| Compound | Symmetry | System | expt. | Method | Remark | Result |
|---|---|---|---|---|---|---|
| LaPd<sub>2</sub>P<sub>2</sub> | #139 | +3.6% biaxial strain parallel to (001) | unstrained LaPd2P2 (I4/mmm): a = 4.188, c = 9.857 Å | DFT (PBEsol) | - | unit-cell edge length a 4.306 Å; unit cell dimension c 9.526 Å; volumetric mass density 7.778 g/cm3; mean nearest-neighbour (NN) spacing 2.539 Å; shortest Pd–X distance (X in the first shell) 2.493 Å; longest Pd bond length in the first coordination shell 2.493 Å |
| Ru<sub>2</sub>IrNiSi<sub>8</sub> | #10 | -0.5% biaxial strain parallel to (001) | - | r2SCAN meta-GGA | - | unit-cell edge length a 6.786 Å; unit cell dimension b 3.892 Å; unit cell dimension c 6.961 Å; volumetric mass density 6.486 g/cm3; mean nearest-neighbour (NN) spacing 2.372 Å; shortest Si–X distance (X in the first shell) 2.326 Å |
| Tl<sub>2</sub>Ti<sub>3</sub>MnO<sub>9</sub> | #12 | - | - | PBE+U | - | unit-cell edge length a 19.16 Å; unit cell dimension b 3.810 Å; unit cell dimension c 12.15 Å; lattice angle β of the conventional cell 104.4 deg |
| HfSn<sub>3</sub>S<sub>2</sub>Se<sub>6</sub> | #156 | - | - | PBE+D3(BJ) | - | unit-cell edge length a 3.770 Å; unit cell dimension c 23.97 Å; volumetric mass density 6.036 g/cm3; mean nearest-neighbour (NN) spacing 2.668 Å; shortest Sn–X distance (X in the first shell) 2.616 Å; longest Sn bond length in the first coordination shell 2.712 Å |
| Al | - | - | a = 4.049 Å (fcc, powder XRD), density 2.7 g/cm³ (cubic, 293 K) | DFT (PBEsol) | - | unit-cell edge length a 4.015 Å; volumetric mass density 2.768 g/cm3; mean nearest-neighbour (NN) spacing 2.839 Å |
| cubic Rb3Bi | Fm-3m | +1.5% uniaxial strain along [111] | unstrained Rb3Bi (Fe3Al type (D0_3), Fm-3m): a = 8.898 Å; unstrained Rb3Bi (cubic, Fm-3m): density 4.27 g/cm³ (X-ray density) | r2SCAN meta-GGA | - | unit-cell edge length a 9.034 Å; volumetric mass density 4.193 g/cm3; mean nearest-neighbour (NN) spacing 3.896 Å; shortest Bi–X distance (X in the first shell) 3.895 Å; longest Bi bond length in the first coordination shell 3.963 Å; mean lateral strain ε<sub>lat</sub> -0.184 % |
| Pb<sub>2</sub>SbNbO<sub>6</sub> | #38 | +1.6% biaxial strain parallel to (001) | - | DFT (PBEsol) | - | unit-cell edge length a 6.126 Å; unit cell dimension b 4.039 Å; unit cell dimension c 12.88 Å; volumetric mass density 7.554 g/cm3; mean nearest-neighbour (NN) spacing 2.063 Å; shortest Sb–X distance (X in the first shell) 2.020 Å |
| ordered CdSe<sub>0.75</sub>S<sub>0.25</sub> | #221 | - | - | DFT (PBEsol) | - | unit-cell edge length a 5.567 Å; volumetric mass density 6.917 g/cm3; mean nearest-neighbour (NN) spacing 2.783 Å; shortest Cd–X distance (X in the first shell) 2.783 Å; longest Cd bond length in the first coordination shell 2.783 Å |
| HfTe<sub>5</sub> | #63 | -1% biaxial strain parallel to (010) | HfTe5 (Cmcm): a = 3.964, b = 14.443, c = 13.684 Å (10 K, powder diffraction, on the paper's own axes); unstrained HfTe5 (Cmcm): density 6.806 g/cm³ (298 K, pycnometry) | PBE+D3(BJ) | - | unit-cell edge length a 3.916 Å; unit cell dimension b 14.31 Å; unit cell dimension c 13.36 Å; volumetric mass density 7.247 g/cm3; mean nearest-neighbour (NN) spacing 2.886 Å; shortest Te–X distance (X in the first shell) 2.801 Å |
| cubic perovskite KSnI<sub>3</sub> | #221 | at a pressure of 2 GPa | - | r2SCAN meta-GGA | - | unit-cell edge length a 6.015 Å; volumetric mass density 4.110 g/cm3; mean nearest-neighbour (NN) spacing 3.256 Å; shortest I–X distance (X in the first shell) 3.007 Å; longest I bond length in the first coordination shell 3.007 Å; relative volume change -9.461 % |
| Pt2Ni2GeSi3 | Pm | -1.5% uniaxial strain along [100] | - | DFT (PBE) | - | unit-cell edge length a 5.370 Å; unit cell dimension b 3.526 Å; unit cell dimension c 5.962 Å; volumetric mass density 9.772 g/cm3; mean nearest-neighbour (NN) spacing 2.349 Å; shortest Ni–X distance (X in the first shell) 2.322 Å |
| BaAl4 | I4/mmm | - | a = 4.566, c = 11.278 Å (body-centred tetragonal BaAl4 type), density 3.54 g/cm³ (X-ray density) | r2SCAN meta-GGA | - | unit-cell edge length a 4.559 Å; unit cell dimension c 11.33 Å; volumetric mass density 3.458 g/cm3; mean nearest-neighbour (NN) spacing 2.869 Å; shortest Ba–X distance (X in the first shell) 3.496 Å; longest Ba bond length in the first coordination shell 3.636 Å |
| Sn<sub>3</sub>GeSi<sub>2</sub>N<sub>8</sub> | #6 | -0.8% biaxial strain parallel to (010) | - | DFT (PBE) | - | unit-cell edge length a 8.299 Å; unit cell dimension b 3.216 Å; unit cell dimension c 8.363 Å; volumetric mass density 5.104 g/cm3; mean nearest-neighbour (NN) spacing 1.841 Å; shortest Si–X distance (X in the first shell) 1.724 Å |
| Ge2SbInS5 | P3m1 | - | - | r2SCAN+rVV10 | - | unit-cell edge length a 3.796 Å; unit cell dimension c 31.93 Å; volumetric mass density 4.519 g/cm3; mean nearest-neighbour (NN) spacing 2.578 Å |
| ordered HgSe<sub>0.8</sub>Te<sub>0.2</sub> | #119 | -3% uniaxial deformation along [001] | - | r2SCAN meta-GGA | - | unit-cell edge length a 4.507 Å; unit cell dimension c 30.20 Å; volumetric mass density 7.832 g/cm3; mean nearest-neighbour (NN) spacing 2.701 Å; shortest Te–X distance (X in the first shell) 2.810 Å; longest Te bond length in the first coordination shell 2.810 Å |
| alpha-AuO<sub>2</sub>F<sub>6</sub> | - | at a pressure of 2 GPa | AuO2F6 (P-1): a = 4.933, b = 4.973, c = 5.006 Å (diffraction, on the paper's own axes) | r2SCAN+D3(BJ) | doubtful: the cell may not be fully relaxed | unit-cell edge length a 4.678 Å; unit cell dimension b 4.820 Å; unit cell dimension c 4.919 Å |
| In<sub>3</sub>AlN<sub>2</sub>Sb<sub>2</sub> | #25 | -2.4% uniaxial deformation along [010] | - | DFT (PBEsol) | - | unit-cell edge length a 3.298 Å; unit cell dimension b 4.186 Å; unit cell dimension c 12.64 Å; volumetric mass density 6.115 g/cm3; mean nearest-neighbour (NN) spacing 2.261 Å; shortest Sb–X distance (X in the first shell) 2.686 Å |
| Ga<sub>2</sub>B<sub>3</sub>N<sub>3</sub>As<sub>2</sub> | #8 | at a pressure of 4 GPa | - | DFT (PBE) | - | unit-cell edge length a 9.956 Å; unit cell dimension b 3.191 Å; unit cell dimension c 7.695 Å; volumetric mass density 5.491 g/cm3; mean nearest-neighbour (NN) spacing 1.739 Å; shortest B–X distance (X in the first shell) 1.508 Å |
| MoB<sub>2</sub> | #194 | +0.75% uniaxial deformation along [1-100] | unstrained MoB2 (hexagonal, P6/mmm): density 7.78 g/cm³ (theoretical density) | r2SCAN meta-GGA | - | unit-cell edge length a 3.031 Å; unit cell dimension c 13.92 Å; volumetric mass density 7.082 g/cm3; mean nearest-neighbour (NN) spacing 1.938 Å; shortest Mo–X distance (X in the first shell) 2.217 Å; longest Mo bond length in the first coordination shell 2.362 Å |
| In<sub>2</sub>Ga<sub>2</sub>AsSb<sub>3</sub> | #8 | +1.5% biaxial strain parallel to (001) | - | DFT (PBEsol) | - | unit-cell edge length a 14.77 Å; unit cell dimension b 4.451 Å; unit cell dimension c 7.523 Å; volumetric mass density 5.530 g/cm3; mean nearest-neighbour (NN) spacing 2.612 Å; shortest Ga–X distance (X in the first shell) 2.480 Å |
| Mg<sub>2</sub>PCl | #160 | - | - | rev-vdW-DF2 | - | unit-cell edge length a 4.222 Å; unit cell dimension c 20.36 Å; volumetric mass density 1.823 g/cm3; mean nearest-neighbour (NN) spacing 2.470 Å |
| ordered In<sub>0.5</sub>Ga<sub>0.5</sub>P | #156 | - | - | DFT (PBEsol) | - | unit-cell edge length a 3.986 Å; unit cell dimension c 13.19 Å; volumetric mass density 4.510 g/cm3; mean nearest-neighbour (NN) spacing 2.419 Å |
| Ta3NbRu4 | Pmmm | at 6 GPa | - | r2SCAN meta-GGA | - | unit-cell edge length a 3.033 Å; unit cell dimension b 6.067 Å; unit cell dimension c 6.744 Å; volumetric mass density 13.91 g/cm3; mean nearest-neighbour (NN) spacing 2.695 Å; shortest Nb–X distance (X in the first shell) 2.799 Å |
| PdNi<sub>3</sub>Ag<sub>2</sub>Sn<sub>2</sub> | #6 | +0.75% biaxial strain parallel to (010) | - | DFT (PBE) | - | unit-cell edge length a 4.721 Å; unit cell dimension b 4.442 Å; unit cell dimension c 5.991 Å; volumetric mass density 9.721 g/cm3; mean nearest-neighbour (NN) spacing 2.689 Å; shortest Pd–X distance (X in the first shell) 2.719 Å |